{"compound": "SrLu2O2F4", "space_group": "Pm", "method": "r2SCAN+rVV10", "V/N [Å³/atom]": 12.1}
{"compound": "titanite-type CaGe2O5", "space_group": "C2/c", "method": "DFT-PBE", "ΔHf [eV per atom]": -2.05}
{"compound": "RbCdBrCl2", "space_group": "Imma", "method": "DFT-r2SCAN", "mass density [g/cm3]": 3.92, "energy relative to competing phases [meV atom⁻¹]": 21, "cohesive energy of the solid [eV per atom]": 2.80}
{"compound": "PrSiB3", "space_group": "I-4m2", "system": "without spin polarization", "method": "DFT-PBE", "V/N [Å³/atom]": 13.3}
{"compound": "strontium manganese nitride (SrMnN2)", "space_group": "R-3m", "method": "DFT-r2SCAN", "net magnetic moment μ [μ_B/atom]": 0.00}
{"compound": "Li2HfN2", "space_group": "P42/nmc", "method": "DFT-r2SCAN", "net magnetic moment μ [μ_B/atom]": 0.00}
{"compound": "sodium palladium carbide (Na2PdC2)", "space_group": "P-3m1", "method": "DFT-r2SCAN", "V/N [Å³/atom]": 17.9}
{"compound": "barium copper zinc arsenide (BaCuZnAs2)", "space_group": "Cccm", "method": "DFT-r2SCAN", "shear modulus of elasticity [GPa]": 25, "E [GPa]": 65}
{"compound": "strontium manganese copper arsenide (SrMn3CuAs3)", "space_group": "Pmm2", "method": "DFT-r2SCAN", "calculated Eg [eV]": 0.00}
{"compound": "Ca3LaSbTe3", "space_group": "P4/mmm", "method": "DFT-r2SCAN", "net magnetic moment μ [μ_B/atom]": 0.00}
{"compound": "AgFe5O8", "space_group": "R-3m", "method": "r2SCAN+U", "net magnetic moment μ [μ_B/atom]": 0.36}
{"compound": "protactinium(IV) bromide", "space_group": "I41/amd", "method": "DFT-r2SCAN", "bulk modulus K [GPa]": 31}
{"compound": "Mg2Ni2H", "space_group": "P4/mmm", "method": "DFT-r2SCAN", "net magnetic moment μ [μ_B/atom]": 0.00}
{"compound": "GdFe4Ga2Al6", "space_group": "Immm", "method": "DFT-r2SCAN", "ΔHf [eV per atom]": -0.34}
{"compound": "Mg3TeSeS", "space_group": "Cc", "method": "DFT-HSE06", "calculated Eg [eV]": 3.60}
{"compound": "Gd3MnI3", "space_group": "P21/m", "method": "DFT-PBE", "mass density [g/cm3]": 6.36, "energy relative to competing phases [meV atom⁻¹]": 10, "cohesive energy of the solid [eV per atom]": 3.56, "DOS at the Fermi level [per eV per atom]": 0.82}
{"compound": "sodium platinum phosphide (Na2PtP)", "space_group": "P63/mmc", "method": "DFT-r2SCAN", "shear modulus of elasticity [GPa]": 26.1, "E [GPa]": 65.8}
{"compound": "tantalum oxydichloride", "space_group": "C2/m", "method": "vdW-DF3-opt2", "ΔHf [eV per atom]": -2.05, "experiment": "TaOCl2 (phase not stated): formation enthalpy -188 kcal/mol (298 K)"}
{"compound": "Zr-Mn-Sn compound ZrMn6Sn6", "space_group": "P6/mmm", "method": "DFT-PBE", "largest site-resolved magnetic moment [μ_B]": 2.36, "saturation magnetic polarisation Js [T]": 0.00, "magnitude of the spin polarization at the Fermi level [%]": 0.0, "energetic preference for ferromagnetism over the lowest-lying alternative ordering [meV per magnetic atom]": -9, "experiment": "ordered moment 2.11 μB (for Mn, at 2 K, by neutron diffraction)"}
{"compound": "lithium copper selenide (LiCuSe)", "space_group": "P4/nmm", "method": "DFT-r2SCAN", "V/N [Å³/atom]": 15.8}
{"compound": "tantalum carbide (Ta3C2)", "space_group": "P63/mmc", "method": "DFT-r2SCAN", "V/N [Å³/atom]": 12.7}
{"compound": "lutetium zirconium sulfide (Lu2ZrS4)", "space_group": "P2/m", "method": "DFT-r2SCAN", "net magnetic moment μ [μ_B/atom]": 0.00}
{"compound": "rhodium niobium sulfide (RhNb3S6)", "space_group": "P6322", "method": "DFT (LDA)", "net magnetic moment μ [μ_B/atom]": 0.00}
{"compound": "Ba2BeSe2F2", "space_group": "Ibam", "method": "r2SCAN+rVV10", "ΔHf [eV per atom]": -2.77}
{"compound": "BaBOF3", "space_group": "P41212", "method": "DFT-r2SCAN", "energy relative to competing phases [meV atom⁻¹]": 7}
{"compound": "thorium aluminum hydride (Th2AlH4)", "space_group": "I4/mcm", "method": "DFT-r2SCAN", "V/N [Å³/atom]": 13.6}
{"compound": "vacancy-ordered double perovskite cesium chlorostannate", "space_group": "Fm-3m", "method": "G0W0 from r2SCAN", "calculated direct–fundamental quasiparticle gap difference (G₀W₀, electron–hole interaction neglected) [eV]": 0.00}
{"compound": "MoBO4", "space_group": "I41/amd", "method": "DFT-r2SCAN", "V/N [Å³/atom]": 8.8}
{"compound": "sodium molybdenum sulfide (NaMo3S3)", "space_group": "P63/m", "method": "DFT-r2SCAN", "ΔHf [eV per atom]": -0.85}
{"compound": "Ba2AsF", "space_group": "Fdd2", "method": "r2SCAN+rVV10", "V/N [Å³/atom]": 31.8}
{"compound": "boron nitride", "space_group": "R3m", "method": "DFT-r2SCAN", "ε_inf": 4.46, "wavenumber of the lowest optical phonon at the Γ point [1/cm]": 293, "frequency of the highest optical mode at the Γ point (LO–TO splitting included) [1/cm]": 1300, "experiment": "BN (F-43m): electronic permittivity 4.5"}
{"compound": "Fe-Co-Ni-Pt compound FeCo4NiPt2", "space_group": "P4/mmm", "method": "DFT-r2SCAN", "V/N [Å³/atom]": 12.3}